DFT results

At the r2SCAN level, In7AlSb8 (Pmm2, no. 25) (remark: doubtful: the cell's symmetry or starting geometry may have kept it from a lower structure) shows a cell volume per atom of 28 Å^3/atom.
At the HSE06 level, YHfNO2 (I212121, no. 24) (P = 20 GPa) shows a cell volume per atom of 12 Å^3/atom.
When unstrained TiO2 (Pnma) is measured, the volume is 11.43 Å³/atom (diffraction). At the HSE06 level, ramsdellite TiO2 (Pnma, no. 62) (+1% isotropic strain within the (100) plane) shows a cell volume per atom of 11 Å^3/atom.
According to LDA, HgIn4P4Te (R3m) has a cell volume per atom of 26 Å^3/atom.
At the PET-OMAD-S (machine-learned potential) level, PtAgSn6 (R-3) shows a cell volume per atom of 24 Å^3/atom.
When CsPbI3 (Pnma) is measured, the volume is 47.46 Å³/atom (295 K, diffraction). At the HSE06 level, CsPbI3 (Cmcm, no. 63) shows a cell volume per atom of 48 Å^3/atom.
At the PET-OMat-S (machine-learned potential) level, Ca3PbSe4 (P4/mmm) shows a cell volume per atom of 28 Å^3/atom.
At the PBEsol level, Cr4Al11 (P-1) (remark: doubtful: the cell's symmetry or starting geometry may have kept it from a lower structure) shows a cell volume per atom of 14 Å^3/atom.
At the OFR2 level, NiAuAgSn2 (P3m1) shows a cell volume per atom of 19 Å^3/atom.
According to HSE06, HfMoSi2C4 (P3m1) has a cell volume per atom of 12 Å^3/atom.
According to r2SCAN+SOC, Nb8Si (I4/mmm, no. 139) has a cell volume per atom of 17 Å^3/atom.
According to r2SCAN, MgCd2Hg2Te5 (C2/m) (at 4 GPa) has a cell volume per atom of 26 Å^3/atom.
At the SevenNet-l3i5 (machine-learned potential) level, Zr2Cr2CN3 (Imm2, no. 44) shows a cell volume per atom of 11 Å^3/atom.
According to r2SCAN+D3(BJ), In3Se4 (R-3m) has a cell volume per atom of 25 Å^3/atom.
At the PBEsol level, NpRh2Si2 (I4/mmm, no. 139) shows a cell volume per atom of 16 Å^3/atom.
According to r2SCAN, Ca2SnPbAsP (P4mm, no. 99) (+2% isotropic strain within the (001) plane) has a cell volume per atom of 28 Å^3/atom.
Experiment gives unstrained Ag3CuS2 (I41/amd) a volume of 18.41 Å³/atom (diffraction). According to PBEsol, Ag3CuS2 (I41/a, no. 88) (+0.8% isotropic strain within the (001) plane) has a cell volume per atom of 18 Å^3/atom.
When Ti3Ni4 (R-3) is measured, the volume is 13.23 Å³/atom (diffraction). At the HSE06 level, Ti3Ni4 (I4/mmm, no. 139) shows a cell volume per atom of 13 Å^3/atom.
According to r2SCAN, Rb2O8IBr (I-4m2, no. 119) (P = 5 GPa) has a cell volume per atom of 17 Å^3/atom.
According to r2SCAN, NbW4CrN6 (P-6m2) (spins ferromagnetic) has a cell volume per atom of 10 Å^3/atom.
At the PBEsol level, Zn2CdHg4STe6 (Cm, no. 8) shows a cell volume per atom of 31 Å^3/atom.
According to SevenNet-l3i5 (machine-learned potential), NiCoAl2 (P4/mmm) has a cell volume per atom of 12 Å^3/atom.
At the r2SCAN level, Pt9LiAg2 (P-3m1, no. 164) shows a cell volume per atom of 15 Å^3/atom.
In experiments on C12H16Cl4N2O6Pt (P-1), the volume is 11.36 Å³/atom (173 K, diffraction). According to r2SCAN+D3(BJ), C12H16Cl4N2O6Pt (P-1) has a cell volume per atom of 11 Å^3/atom.